{"compound": "CuInSnTe3Se", "space_group": "P1, no. 1", "method": "GGA-PBEsol", "enthalpy of formation [eV per atom]": -0.2}
{"compound": "CdTe5", "space_group": "P2/m, no. 10", "method": "r²SCAN", "mean atomic volume [Å³/atom]": 32}
{"compound": "NaBa2CsCl6", "space_group": "R3", "method": "PET-MAD-S 1.6+D3(BJ) (machine-learned potential)", "polycrystalline shear modulus in the Voigt-Reuss-Hill approximation [GPa]": 5.42, "VRH-averaged elastic modulus E [GPa]": 14.84, "elastic stiffness coefficient c11 [GPa]": 26.35, "elastic stiffness coefficient c12 [GPa]": 16.98, "elastic stiffness coefficient c13 [GPa]": 15.26, "elastic stiffness coefficient c33 [GPa]": 23.93}
{"compound": "TiWCu", "space_group": "I4mm, no. 107", "method": "HSE", "lowest ω_opt(Γ) (< 0 if imaginary) [cm-1]": 174.2}
{"compound": "K2HfF4BrCl", "space_group": "Cm", "system": "at 3 GPa", "method": "HSE06+BSE", "exciton binding energy (lowest direct state) [eV]": 2.000, "E_X (lowest bright state) [eV]": 4.946, "refractive index at 589 nm including excitonic effects": 1.758}
{"compound": "ZnY2", "space_group": "P4/mmm, no. 123", "method": "HSE", "remark": "doubtful: it includes the strain energy of another functional's geometry", "enthalpy of formation [eV per atom]": -0.3}
{"compound": "cubic perovskite CsYbCl3", "space_group": "Pm-3m", "method": "SG4", "ε(0)": 10}
{"compound": "HfTiCSb", "space_group": "P63mc, no. 186", "method": "GGA-PBEsol", "resistivity ρ at 300 K [μΩ cm]": 23}
{"compound": "IrSb2", "space_group": "Fm-3m, no. 225", "method": "DFT-LDA", "lowest ω_opt(Γ) (< 0 if imaginary) [cm-1]": 147.4}
{"compound": "Pb2CuO4", "space_group": "I4/mmm", "method": "r²SCAN", "remark": "doubtful: two programs disagree under PBEsol", "lattice parameter c [Å]": 12.24}
{"compound": "LaTaO4", "space_group": "I41/a, no. 88", "system": "+1.2% isotropic strain within the (001) plane", "method": "HSE06+BSE", "remark": "doubtful", "exciton binding energy (lowest direct state) [eV]": 0.848, "E_X (lowest bright state) [eV]": 5.749, "refractive index at 589 nm including excitonic effects": 2.102}
{"compound": "HfNiP", "space_group": "P-6m2, no. 187", "method": "HSE", "enthalpy of formation [eV per atom]": -1.2}
{"compound": "scheelite ZrGeO4", "method": "r²SCAN", "unit-cell parameter a [Å]": 4.879, "lattice parameter c [Å]": 10.59, "ρ [g/cc]": 6.004, "⟨d_NN⟩ [Å]": 1.837, "mean Ge–neighbor distance (4 nearest neighbors) [Å]": 1.775, "experiment": "a = 4.866, c = 10.55 Å (X-ray diffraction)"}
{"compound": "Sr2BeP2", "space_group": "Cmc21, no. 36", "method": "r²SCAN", "lowest ω_opt(Γ) (< 0 if imaginary) [cm-1]": 78.20}
{"compound": "wurtzite-kesterite Ag2ZnSiS4", "system": "-2% strain applied along the [001] axis", "method": "GGA-PBEsol", "lowest ω_opt(Γ) (< 0 if imaginary) [cm-1]": 36.93}
{"compound": "CoPt2NiSi2", "space_group": "R3m, no. 160", "method": "SCAN+rVV10", "enthalpy of formation [eV per atom]": -0.6}
{"compound": "Zr2S", "space_group": "P63/mmc", "method": "r²SCAN", "mean atomic volume [Å³/atom]": 20}
{"compound": "InAl2As2Bi", "space_group": "P3m1, no. 156", "method": "PBEsol+D3", "polycrystalline shear modulus in the Voigt-Reuss-Hill approximation [GPa]": 26.73, "VRH-averaged elastic modulus E [GPa]": 69.46, "elastic stiffness coefficient c11 [GPa]": 97.86, "elastic stiffness coefficient c12 [GPa]": 41.10, "elastic stiffness coefficient c13 [GPa]": 32.59, "elastic stiffness coefficient c33 [GPa]": 110.6}
{"compound": "ordered Hf0.5Zr0.5Mn2", "space_group": "F-43m, no. 216", "method": "PET-OMat-S (machine-learned potential)", "enthalpy of formation [eV per atom]": -0.3}
{"compound": "MgZn4SSe4", "space_group": "R3m", "system": "at 1.5 GPa", "method": "r²SCAN", "remark": "without LO-TO splitting", "top zone-centre optical mode [cm-1]": 350}
{"compound": "InBPSb", "space_group": "R3m", "system": "-1.5% uniaxial strain along [0001]", "method": "rSCAN", "calculated bandgap [eV]": 0.7}
{"compound": "AlB3N4", "space_group": "P-43m, no. 215", "system": "+3% strain applied along the [111] axis", "method": "r²SCAN", "mean atomic volume [Å³/atom]": 7}
{"compound": "Cs3TaSe2Po2", "space_group": "Fmm2, no. 42", "method": "GGA-PBEsol", "enthalpy of formation [eV per atom]": -0.8}
{"compound": "SrCuIrGe2", "space_group": "I-4m2, no. 119", "method": "PET-OMat-S (machine-learned potential)", "mean atomic volume [Å³/atom]": 19}
{"compound": "CuGaS2", "space_group": "R-3m", "method": "WC", "remark": "doubtful: it includes the strain energy of another functional's geometry", "enthalpy of formation [eV per atom]": -0.4}
{"compound": "Y3CuSnS7", "space_group": "P63, no. 173", "system": "+3% biaxial strain parallel to (0001), zero out-of-plane strain", "method": "PET-MAD-S 1.6+D3(BJ) (machine-learned potential)", "E_strain [meV per atom]": 18.31, "average of the two in-plane principal stresses (tension taken as positive) [GPa]": 4.361}
{"compound": "rock-salt CaO", "method": "GGA-PBEsol", "maximum phonon frequency at Γ (simulation cell) [cm-1]": 386.1}
{"compound": "CrMn2Ni", "space_group": "Fm-3m, no. 225", "system": "+3.6% biaxial strain parallel to (001), zero out-of-plane strain", "method": "MEAM (force field)", "lowest ω_opt(Γ) (< 0 if imaginary) [cm-1]": 124.2}
{"compound": "InVO4", "space_group": "Pnc2", "method": "GGA-PBEsol", "mean atomic volume [Å³/atom]": 11, "experiment": "InVO4 (Cmcm): volume = 13.53 Å³/atom (diffraction)"}
{"compound": "MoO2I2", "space_group": "C2/c", "system": "at 2 GPa", "method": "r²SCAN", "DOS near E_F (about ±0.2 eV) [states/eV per atom]": 0.128}
{"compound": "Au2HgSnSeTe3", "space_group": "Cm, no. 8", "method": "MACE-MPA-0 (machine-learned potential)", "remark": "without LO-TO splitting", "top zone-centre optical mode [cm-1]": 160}
{"compound": "B4P2AsSb", "space_group": "P3m1, no. 156", "method": "GGA-PBEsol", "compression modulus [GPa]": 141}